Formula	Symmetry	System	Theory	Remark	Result	experiment
ilmenite-type MnMgO$_{3}$ (01$\bar{1}$2) surface	-	on: cation	r²SCAN+U	-	E$_{ads}$(H$_{2}$O) on a metal or metalloid ion -1.21 eV; E$_{ads}$(NH$_{3}$) on a metal or metalloid ion -1.39 eV; cation-site adsorption energy of H$_{2}$O relative to that of NH$_{3}$ 0.17 eV	-
Y3GaN2	P63/mmc	(20-21) surface	DFT-r2SCAN	-	γ$_{surf}$ 1.20 J m⁻²	-
AgCaSr$_{2}$	Pnma	-	DFT-r2SCAN	-	E$_{form}$ -0.15 eV/atom	-
β-K2SO4-type Ba$_{2}$SiO$_{4}$ (101) surface	-	-	DFT-r2SCAN	-	E$_{ads}$ of H$_{2}$O (r2SCAN) -1.04 eV	-
Ga$_{5}$IrU	P4/mmm	-	DFT-r2SCAN	-	calculated band gap 0.00 eV	-
Hf$_{2}$C	Fd$\bar{3}$m	NM calculation	DFT-r2SCAN	-	E$_{form}$ -0.77 eV/atom	-
Pt$_{6}$ZrSm	P4/mmm	-	DFT-r2SCAN	-	shear modulus 84 GPa; Young's modulus 222 GPa	-
ZnLaCsTe$_{3}$	Cmcm	start: r²SCAN	G₀W₀@r²SCAN	-	minimum over k of E$_{c}$(k) − E$_{v}$(k) in r2SCAN-based G0W0 2.71 eV; lowest direct bandgap relative to the fundamental bandgap (one-shot GW from r2SCAN) 0.00 eV	band gap = 2.12 eV (orthorhombic, approximate)
Zr$_{2}$As$_{3}$Se	P4mm	-	DFT-r2SCAN	-	mass per unit volume 6.90 g/cm³; energy above the convex hull of competing phases 37 meV/atom; atomization energy per atom 4.83 eV/atom; density of states at the Fermi energy 0.20 per eV per atom	-
Li3SbO4	P2/c	-	DFT-HSE06	-	calculated minimum direct band gap 5.25 eV	-
GaTa$_{4}$B (211) surface	P4/nbm	-	DFT-r2SCAN	-	electron work function 4.56 eV	-
orthorhombic InS	Pnnm	-	an optimally tuned hybrid (PBE-based, with a spin-orbit correction)	-	calculated smallest vertical gap minus fundamental gap at the optimally tuned hybrid level 0.59 eV	-
BeCo$_{5}$Ti$_{2}$B$_{2}$	P4/mbm	-	DFT-r2SCAN	-	compression modulus 220 GPa	-
Ti$_{2}$La$_{2}$O$_{7}$ pyrochlore	-	-	DFT-r2SCAN	-	shear modulus 94 GPa; Young's modulus 243 GPa	-
L12 PtCo$_{3}$ (111) surface	-	-	DFT-r2SCAN	-	electron work function 5.01 eV	-
C$_{6}$ON$_{4}$ (11$\bar{1}$) surface	P2$_{1}$/c	-	r²SCAN+rVV10	-	γ$_{surf}$ 0.16 J m⁻²	-
SnKAs	P6$_{3}$mc	-	DFT-HSE06	-	calculated minimum direct band gap 0.92 eV; calculated band gap in the presence of spin-orbit coupling 0.87 eV	band gap = 0.65 eV (powder, diffuse reflectance)
V$_{3}$N$_{2}$ (11$\bar{2}$6) surface	R$\bar{3}$c	-	DFT-r2SCAN	-	γ$_{surf}$ 2.45 J m⁻²	-
cation-ordered wurtzite WZn$_{3}$N$_{4}$	-	-	r²SCAN+rVV10	-	electron DOS mass 1.21 m0; density of states effective mass of holes m$_{dh}$ 1.44 m0; closest approach in energy of the next band to the lowest conduction band in the vicinity of the CBM 0.00 eV; lightest principal electron mass 0.87 m0; effective electron mass m$_{n}$* in the direction of largest mass 1.47 m0; absolute CBM offset between spin channels 0.00 eV	-
Nd$_{6}$Ge$_{3}$Se$_{14}$	P3	-	r²SCAN+rVV10	-	mean atomic volume 25.6 A^3/atom	-
BeCd$_{3}$S$_{4}$	I$\bar{4}$2m	-	DFT-HSE06	-	calculated band gap 2.75 eV	-
Ga$_{2}$Fe$_{3}$	R$\bar{3}$m	-	DFT-r2SCAN	-	maximum local magnetic moment 2.41 μ_B; μ$_{0M}$ 1.11 T; modulus of the electron spin polarization P(E$_{F}$) 36 %; energy of the lowest non-ferromagnetic order relative to the ferromagnetic state 13 meV per magnetic atom	-
B$_{2}$AsP (116) surface	I$\bar{4}$2d	-	DFT-r2SCAN	may be polar	γ$_{surf}$ 1.84 J m⁻²	-
Sn$_{2}$GeF$_{8}$	C2/m	-	r²SCAN+rVV10	-	mean atomic volume 15.6 A^3/atom	-
CuY$_{5}$Te$_{4}$	I4/m	-	DFT-r2SCAN	-	mean atomic volume 28.4 A^3/atom	-
ordered HgI$_{1.5}$Br$_{0.5}$ (101) surface	Cm	-	r²SCAN+rVV10	-	γ$_{surf}$ 0.23 J m⁻²	-
LaMg2ZnP3	P63/mmc	(21-30) surface	DFT-r2SCAN	-	γ$_{surf}$ 0.84 J m⁻²	-
Sn$_{2}$Co$_{3}$Fe$_{3}$	Pmmm	-	DFT-r2SCAN	-	calculated band gap 0.00 eV	-
Mo$_{6}$NaSe$_{8}$ (01$\bar{1}$2) surface	R$\bar{3}$	-	DFT-r2SCAN	-	γ$_{surf}$ 0.41 J m⁻²	-
Ta$_{5}$Ge$_{3}$	I4/mcm	-	DFT-r2SCAN	-	mass per unit volume 14.13 g/cm³; energy above the convex hull of competing phases -52 meV/atom; atomization energy per atom 6.80 eV/atom; density of states at the Fermi energy 0.37 per eV per atom	-
Cu$_{2}$ZrP$_{2}$	P$\bar{3}$m1	-	DFT-r2SCAN	-	E$_{form}$ -0.78 eV/atom	-
Cu$_{2}$AgSbSe$_{4}$ (123) surface	I$\bar{4}$	-	r²SCAN+rVV10	-	γ$_{surf}$ 0.46 J m⁻²	-